Computed values

PbTiO3 [P4mm], +3% biaxial strain in the (001) plane | DFT-PBEsol | cell length a: 3.988 Å | lattice parameter c: 3.960 Å | ρ: 7.990 g/cm^3 | mean nearest-neighbour distance: 2.028 Å | shortest Pb–neighbor distance in the first coordination shell: 2.549 Å | longest Pb–X distance (X = first-shell neighbor): 2.842 Å [observed: unstrained PbTiO3 (macedonite, tetragonal, P4mm): density = 7.82 g/cm³ (natural mineral); unstrained PbTiO3 (tetragonal perovskite, P4mm): a = 3.899, c = 4.153 Å (298 K)]
beryllium telluride [F-43m] | DFT-PBEsol | cell length a: 5.605 Å | ρ: 5.153 g/cm^3 | mean nearest-neighbour distance: 2.427 Å [observed: a = 5.62 Å (zincblende (sphalerite type)), density = 5.09 g/cm³ (zincblende, calculated density)]
Ga2AlPSb2 [I-4m2] | DFT-PBEsol | cell length a: 4.173 Å | lattice parameter c: 17.78 Å | ρ: 4.730 g/cm^3 | mean nearest-neighbour distance: 2.530 Å
half-Heusler yttrium platinum antimonide, at a pressure of 1 GPa | DFT-PBEsol | cell length a: 6.510 Å | ρ: 9.770 g/cm^3 | mean nearest-neighbour distance: 2.819 Å | shortest Y–neighbor distance in the first coordination shell: 2.819 Å | longest Y–X distance (X = first-shell neighbor): 2.819 Å | ΔV/V: -0.870 % [observed: YPtSb (F-43m) at ambient pressure: a = 6.532 Å (powder)]